* Zn4Cd2S3Se3 (P3m1, trigonal), neutral vacancy on the S sublattice (V(S)) (site 3 of 3), 48-atom cell: r2SCAN theoretical largest energy gap near the Fermi level 1.347 eV, theoretical HOMO-LUMO energy gap ΔEHL 1.347 eV
* chalcopyrite InCuTe2: mTASK theoretical largest energy gap near the Fermi level 0.802 eV, theoretical HOMO-LUMO energy gap ΔEHL 0.802 eV; vs expt.: band gap = 0.95 eV
* Sb2S2Se (R3m, rhombohedral), Se-site As (As(Se)), 1 in 7: optB88-vdW theoretical largest energy gap near the Fermi level 0.332 eV, theoretical HOMO-LUMO energy gap ΔEHL 0.000 eV; vs expt.: Sb2S2Se (alloy, Pnma): band gap = 1.42 eV (film, optical transmission)
* pyrite-type PdN2 (Pa-3): vdW-DF2 (remark: doubtful: the k-points may have missed a band edge, or a crossing of bands) theoretical largest energy gap near the Fermi level 0.578 eV, theoretical HOMO-LUMO energy gap ΔEHL 0.578 eV
* HfSe3 (P21/m, monoclinic), Se-site C (C(Se)) (site 1 of 3), 1 in 24: rev-vdW-DF2 theoretical largest energy gap near the Fermi level 0.327 eV, theoretical HOMO-LUMO energy gap ΔEHL 0.327 eV; vs expt.: undoped HfSe3 (P21/m): band gap = 1.02 eV
* Mg3CdSe4 (P-43m), Zn substituting for Cd, 1 in 8: HSE06 theoretical largest energy gap near the Fermi level 3.022 eV, theoretical HOMO-LUMO energy gap ΔEHL 3.022 eV
* BiSrBS4 (P-1, triclinic), neutral S antisite on the Bi site (S(Bi)), 28-atom cell: HSE06 (remark: doubtful) theoretical largest energy gap near the Fermi level 1.142 eV
* AlGaBP3 (P3m1, trigonal), neutral B antisite on the P site (B(P)) (site 2 of 6), 48-atom cell: HSE06 theoretical largest energy gap near the Fermi level 0.232 eV, theoretical HOMO-LUMO energy gap ΔEHL 0.232 eV